RuAsTe (P2_1/c, #14)
functional: HSE06
calculated minimum direct energy gap: 1.91 eV
calculated energy gap including spin-orbit interaction: 1.66 eV
crystallographic density Dx: 8.63 g/cm^3
formation energy with respect to competing phases: -36 meV per atom
expt.: density 8.58 g/cm³ (arsenopyrite type, 298 K, X-ray density)

CoAl2O4 (Fd-3m)
functional: HSE06
calculated minimum direct energy gap: 5.19 eV
expt.: CoAl2O4 (Fd-3m): band gap 3.9 eV (powder, nanostructure, diffuse reflectance)

AgCuInGaTe4 (I-4)
functional: r²SCANh
calculated minimum direct energy gap: 1.11 eV
calculated energy gap including spin-orbit interaction: 0.92 eV
crystallographic density Dx: 5.92 g/cm^3
formation energy with respect to competing phases: 6 meV per atom

PbGeS2 (Pmc2_1, #26)
functional: HSE06
calculated minimum direct energy gap: 1.81 eV

(H3O)2TiF6 (P4_12_12, #92)
functional: HSE06
calculated minimum direct energy gap: 7.14 eV

BaLaGaO4 (P2_12_12_1, #19)
functional: HSE06
calculated minimum direct energy gap: 5.70 eV
calculated energy gap including spin-orbit interaction: 5.68 eV
crystallographic density Dx: 6.35 g/cm^3
formation energy with respect to competing phases: -1 meV per atom

Na3BS3 (sodium orthothioborate) (C2/c, #15)
functional: HSE06
calculated minimum direct energy gap: 3.75 eV

Cs2MnFe(CN)6 (cesium manganese ferrocyanide) (Fm-3m, #225)
functional: r2SCAN
calculated minimum direct energy gap: 3.83 eV